Calculated properties

We ran r2SCAN meta-GGA on B2 SbTh and found that its density ρ is 10.09 g/cm³, its E_compound − E_competing phases is 164 meV atom⁻¹, its cohesive energy Ec is 5.18 eV per atom and its N(EF) is 0.50 per eV per atom.
When CCuNaO3 [Pnma] is calculated with HSE06 hybrid DFT, the calculated Eg (direct) is 3.18 eV.
We ran r2SCAN meta-GGA on B10Mg3Ti2 [P6/mmm] and found that its α²F-weighted log-average phonon energy from r2SCAN is 61.7 meV, its clean-limit London penetration depth (r2SCAN) is 51 nm, its intrinsic coherence length ξ0 from r²SCAN is 386 nm, its superconducting gap variation over the Fermi surface (r2SCAN) is 266 % and its r2SCAN product λ⟨ω²⟩ of EPC constant and mean square phonon frequency is 1942 meV².
We ran r2SCAN meta-GGA on CuSrZn [Pnma] and found that its hyperbolic window width ΔE is 0.00 eV, its chroma C* is 5, its L* colour parameter is 85, its CIELAB a* is -5, its b* (yellowness/blueness) is 2 and its minimum plasma energy over polarizations is 3.00 eV.
When NbSCl [P63mc] (temperature: 300) is calculated with r2SCAN+rVV10, the four-phonon scattering fraction for heat-carrying modes at room temperature from the Boltzmann transport equation with r2SCAN is 3 % and the Λ50 at room temperature (phonon BTE, r2SCAN) is 99.4 nm.
When MgPd5Si [P4/mmm] is calculated with r2SCAN meta-GGA, the volume per atom is 15.3 A^3/atom.
When Ga2GeI2 [I-4m2] (temperature: 300, bands: hse06, carriers: holes, doping: 19) is calculated with derived from HSE06 and from r2SCAN's bands fitted to HSE06's (with spin-orbit coupling), the calculated Eg (with SOC) is 1.50 eV.
When Co9Ti2W [R3m] is calculated with r2SCAN meta-GGA, the maximum local moment m_max is 1.41 μ_B, the saturation magnetization is 0.60 T and the absolute spin polarisation at the Fermi level is 53 %.
We ran r2SCAN meta-GGA on BaRh3Ga2 [P6/mmm] and found that its E_form is -0.67 eV per atom.
We ran r2SCAN+rVV10 on PS4SrTl [P2_1/m] (remark: without LO-TO splitting) and found that its highest phonon wavenumber at q = 0 (without LO–TO splitting) is 573 cm^-1.
When Nd2Ti4O11 [C2/c] is calculated with r2SCAN meta-GGA, the E_form is -3.51 eV per atom.
We ran r2SCAN+rVV10 on O7Te3 [P-1] and found that its lowest optical phonon frequency is 77 cm^-1, its maximum phonon frequency ω_max at Γ (with NAC) is 854 cm^-1 and its summed width of the hyperbolic frequency windows is 538 cm^-1.
When Al(SCN)Cl2 [Pmc21] is calculated with r2SCAN+rVV10 (remark: without LO-TO splitting), the highest phonon wavenumber at q = 0 (without LO–TO splitting) is 2228 cm^-1.
When F2O5Sc2U [Cmmm] is calculated with r2SCAN meta-GGA, the magnetic moment is 0.00 μB per atom.
When MnNbRh6 [Fm-3m] is calculated with DFT (PBE), the E_form is -0.30 eV per atom.
We ran r2SCAN meta-GGA on NNaSn [P6_3mc] and found that its E_form is -0.16 eV per atom.
We ran HSE06 hybrid DFT on O2Rb2Sn [P2_12_12_1] and found that its calculated Eg (direct) is 3.08 eV.
We ran r2SCAN meta-GGA on NaLaGeSe4 [P21] and found that its E_form is -1.30 eV per atom.
When CsBiO2 [P-3m1] is calculated with r2SCAN meta-GGA, the E_form is -1.40 eV per atom.
When rhombohedral perovskite CrLaO3 is calculated with r2SCAN+U, the E_form is -3.20 eV per atom. Experiment gives CrLaO3 (Pnma) a formation enthalpy of -1536 kJ/mol, or -3.184 eV/atom (298.15 K, from solid-state cell emf measured at 875-1175 K).
When Bi3I2KO4 [Cm] is calculated with HSE06 hybrid DFT, the calculated Eg (direct) is 2.72 eV and the density ρ is 7.13 g/cm³.
When IN3Rb2 [P4/mbm] is calculated with r2SCAN+rVV10, the frequency of the softest optical mode at the Brillouin-zone center is 53 cm^-1 and the maximum phonon frequency ω_max at Γ (with NAC) is 2129 cm^-1.
We ran r2SCAN+rVV10 on Na3As [P63/mmc] and found that its volume per atom is 24.4 A^3/atom. Experimentally, it has a volume of 25.17 Å³/atom (diffraction).
When PdSiS [Pca21] is calculated with r2SCAN meta-GGA, the clamped-ion dielectric permittivity ε(∞) is 17.19.
When H2KPS4 [Fdd2] is calculated with r2SCAN+rVV10, the E_form is -0.54 eV per atom.
When Ca3I8Na2 [R-3m] is calculated with r2SCAN meta-GGA, the E_form is -1.73 eV per atom.
When MgZn7 [P-6m2] is calculated with DFT (PBEsol), the magnetic moment is 0.00 μB per atom.
We ran DD-r2SCANH with spin-orbit coupling on antifluorite Rb2Te [Fm-3m] and found that its excess of the smallest direct bandgap over the fundamental bandgap at the DD-r2SCANH level is 0.21 eV.
When CaCdGe [P-62m] is calculated with r2SCAN meta-GGA, the magnetic moment is 0.00 μB per atom.
We ran HSE06 hybrid DFT on CaSnSr [Pnma] and found that its volume per atom is 35.2 A^3/atom. In experiments on CaSnSr (Pnma), the volume is 35.12 Å³/atom (diffraction).
When Na5Ca5Au2O4 [R-3m] is calculated with r2SCAN meta-GGA, the volume per atom is 21.2 A^3/atom.
When Na2O4S [C2] is calculated with HSE06 hybrid DFT (remark: without LO-TO splitting), the highest phonon wavenumber at q = 0 (without LO–TO splitting) is 1160 cm^-1. Experimentally, Na2O4S (thenardite, Fddd) has a highest zone-centre phonon of 1154 cm⁻¹ (Raman spectroscopy).